Calculated properties

crystal, space group, system, functional, computed smallest direct gap [eV], lab value
SnSb2Te4, R-3m, -, hybrid DFT (HSE06), 0.267, -
B3 ZnO, -, "(110) surface, 6.4 Å thick film", DFT-LDA, 1.317, "bulk ZnO (zinc blende, F-43m): band gap = 3.27 eV"
β-PbF2, -, "(111) surface, 6.9 Å thick film", HSE06@PBE, 6.036, "bulk PbF2 (CaF2 type, Fm-3m): band gap = 5.0 eV (approximate)"
α-MoO3, Pnma, -, DFT-LDA, 2.601, "MoO3 (orthorhombic alpha-MoO3, Pnma): smallest direct gap = 3.2 eV (nanostructure, diffuse reflectance spectroscopy)"
P-Cu2WS4, -, "two-dimensional (2D) nanosheet, 2-layer", optB88-vdW, 1.663, -
GaAsP2Se6, R3, -, PBE+rVV10L, 0.852, -
zinc-blende ZnTe, -, "(110) surface, 6.4 Å thick film", HSE06@PBE, 2.687, "bulk ZnTe (cubic, F-43m): band gap = 2.26 eV (300 K)"
In3P2Sb, P3m1, "(11-20) surface, 8.6 Å thick film", DFT (PBEsol), 0.994, -